Simulation summary

With optB88-vdW, we obtain for HfTiSe2Te2 [P2/m] (-1% uniaxial strain along [010]) a cell volume per atom of 27.3 Å³ per atom.
As measured, MgS (Fm-3m) has a volume of 17.61 Å³/atom (diffraction). With LDA, we obtain for rock-salt magnesium sulfide [Fm$\bar{3}$m] a cell volume per atom of 17.1 Å³ per atom.